Simulation summary

formula, symmetry, case, theory, remark, highest-frequency Γ mode without LO–TO splitting [1/cm], measured
Cu7InO4, C2/m, -, DFT-PBEsol, without LO-TO splitting, 655, -
HgKBr3, R3c, -, PET-OMat-S (machine-learned potential), without LO-TO splitting, 145, -
Al3Rh, Pm-3m, uniaxial strain ∥ [111]: -1%, PET-OMat-S (machine-learned potential), without LO-TO splitting, 359, -
ordered Sn0.5Si0.5O2, P21212, -, rigid-ion Morse (force field), without LO-TO splitting, 908, -
LiC, Immm, biaxially strained by -0.75% in the (100) plane, DFT-PBE, without LO-TO splitting, 1888, "unstrained LiC (Immm): highest zone-centre phonon 1872 cm⁻¹ (powder, Raman at room temperature)"
ScAsSe2Te, -, 2D form, DFT-PBEsol, without LO-TO splitting, 262, -
Nb2ScKO6, P4/mmm, -, DFT-r2SCAN, without LO-TO splitting, 787, -
ordered Sc0.75Al0.25N, Cmmm, +1.6% biaxial (001) strain at constant perpendicular cell length, PET-OMAD-S (machine-learned potential), without LO-TO splitting, 676, -
Zr2CO, P4/mmm, -, MACE-MPA-0 (machine-learned potential), without LO-TO splitting, 395, -
Nb2TaNa3O9, Cm, -, SevenNet-0 (machine-learned potential), doubtful; without LO-TO splitting, 884, -
ordered Hg0.5Zn0.5S0.875Se0.125, P3m1, "-4.5% strain along the [0001] axis, no transverse cell relaxation", PET-OMat-S (machine-learned potential), without LO-TO splitting, 337, -
zinc(II) selenide, -, -, DFT-PBE, without LO-TO splitting, 195, "highest zone-centre phonon 205 cm⁻¹ (zinc blende, powder, 300 K, Raman scattering)"